LaGaSe2 (space group Pmc21) by DFT-PBEsol → calculated energy gap 0.38 eV
RhAu (space group I41/amd) by DFT-HSE06 → calculated energy gap 0.00 eV
In3GaP2As2 (space group Cm) by r²SCAN0 → calculated energy gap 1.92 eV
Ga4Al3N5AsP (space group Cm) by r²SCAN+D3(BJ) → calculated energy gap 0.00 eV
NaBaAgSnS4 (space group I-4), at 3 GPa by DD-PBE0+SOC → calculated energy gap 2.54 eV
AgCuHgGeSe₄ (space group I4̄, No. 82) by DFT-PBEsol → calculated energy gap 0.00 eV
B₄P₂AsSb (space group P3m1, No. 156) by r²SCANh → calculated energy gap 0.76 eV
Na2GeTeO6 (space group R-3), on the lattice of Na2TiTeO6 by DFT-HSE06 → calculated energy gap 1.97 eV
ZrMnCoGe (space group F4̄3m, No. 216), -3% biaxial strain in the (001) plane by DFT-HSE06 → calculated energy gap 1.04 eV
CdP₂ (space group I4₁22, No. 98) by DFT-PBEsol → calculated energy gap 0.67 eV; vs measured: CdP2 (P43212): band gap = 2.06 eV (single crystal, 300 K)
Co₂ZrGe₂ (space group I4/mmm, No. 139), +0.8% biaxial strain in the (110) plane by r²SCAN-L → calculated energy gap 0.00 eV
Cd₄SSe₂Te (space group R3m, No. 160), -2% biaxial strain in the (10-10) plane by DFT-PBEsol → calculated energy gap 0.00 eV
Ra₂ZnTeO₆ (space group Fm3̄m, No. 225) by revTPSS → calculated energy gap 0.70 eV
CsBrI₂ (space group R3̄m, No. 166) by DFT-HSE06 → calculated energy gap 2.46 eV
NiSnO3 (space group R-3), -2.25% uniaxial strain along [11-20] by B3LYP → calculated energy gap 3.42 eV
Rb₂KAu₃Bi₂ (space group R3̄m, No. 166), at 1 GPa by DFT-HSE06 → calculated energy gap 1.39 eV